Simulation summary

We ran vdW-DF-cx on an atomically thin sheet of Mo2SSe3 (uniaxially strained by -3% along a shortest lattice vector) (remark: doubtful) and found that its electron affinity (EA) is 3.78 eV. When antiperovskite MgCo3C is calculated with PW91 (remark: doubtful: it includes the strain energy of another functional's geometry), the formation energy from the elements is -0.06 eV per atom. We ran rigid-ion Morse (force field) on cuprite (Cu2O) (+1.5% (001) biaxial strain, out-of-plane dimension fixed) (remark: without LO-TO splitting) and found that its highest Γ-point phonon frequency is 648 1/cm. In the lab, unstrained Cu2O (cuprite, Pn-3m) shows a highest zone-centre phonon of 605 cm⁻¹ (single crystal, infrared reflectance with Kramers-Kronig transformation). We ran PBE on Ga5AlAs6 in R3 (under biaxial strain of +2.4% in the (0001) plane) and found that its lattice strain Δd/d0 of the (0001) planes is -0.870 %. We ran GW (G0W0@PBEsol) on BaBrI in F-43m (P = 8 GPa) and found that its calculated lowest direct bandgap is 5.543 eV. Experimentally, BaBrI (Pnma) at ambient pressure has a band gap of 5.58 eV (measured exciton peak). We ran PBEsol on 6H-SiC (starting from P63mc structure 2) and found that its static k value is 10.6. Experimentally, it has a static permittivity of 9.7 (6H, 298 K). When Tl2LiFeF6 in P-3m1 is calculated with r2SCAN (remark: doubtful: it includes the strain energy of another functional's geometry), the formation energy from the elements is -2.45 eV per atom. When chalcopyrite MgSiN2 is calculated with PBEsol, the static k value is 9.1. Experiment gives MgSiN2 (Pna21) a static permittivity of 9.5 (powder). When Ru2GaBi in P2_1 is calculated with revPBE, the average DOS within approximately ±0.2 eV of the Fermi level is 0.784 states/eV per atom. We ran PBE on cubic antiperovskite Ca3NSb and found that its volumetric mass density is 3.672 g/cm3, its mean nearest-neighbour (NN) spacing is 2.639 Å, its unit cell dimension a is 4.874 Å and its average distance from the Ca site to its 2 nearest neighbors is 2.437 Å. When it is measured, a = 4.854 Å (powder X-ray diffraction). When ZrW2N3 in Immm is calculated with r2SCAN, the formation energy from the elements is -0.57 eV per atom. When Sr2MnCoO6 in P4/mmm (under biaxial strain of -2.4% in the (100) plane) is calculated with AM05, the net spin moment is 0.47 Bohr magnetons per atom.